Calculated properties

crystal, symmetry, case, theory, remark, volume per atom [Å³/atom], measured
WTi2Si6, C222, -, SCAN+rVV10, -, 13.6, -
CsRb2AgF4, Imm2, -, r²SCAN+D3(BJ), -, 21.4, -
SnHgCu2Se3Te, Cm, -, PET-MAD-S 1.6 (machine-learned potential), -, 26.1, -
ordered HgSe0.4Te0.6, R3m, -, SevenNet-l3i5 (machine-learned potential), -, 34.5, -
Ti2WTa2, I4mm, -, PBEsol, -, 16.6, -
beta-Ge3N4, P63/m, at 5 GPa, r²SCAN+D3(BJ)-ATM, -, 12.0, -
AlGa2AsSb2, P3m1, -, TM, doubtful: the cell isn't fully relaxed, 26.5, -
Al6PAs2Sb3, P3m1, -, SCAN+rVV10, -, 25.4, -
In2ZnSiP4, I-42m, -, r²SCAN+SOC, -, 22.2, -
InAuTe2, P1, -1.6% biaxial strain in the (001) plane, HSE06, -, 32.6, -
LiHfIrSi, F-43m, -, MS2, -, 14.4, -
IrGa2, Fm-3m, -, PBEsol, -, 16.8, IrGa2 (Cmcm): volume 15.32 Å³/atom (diffraction)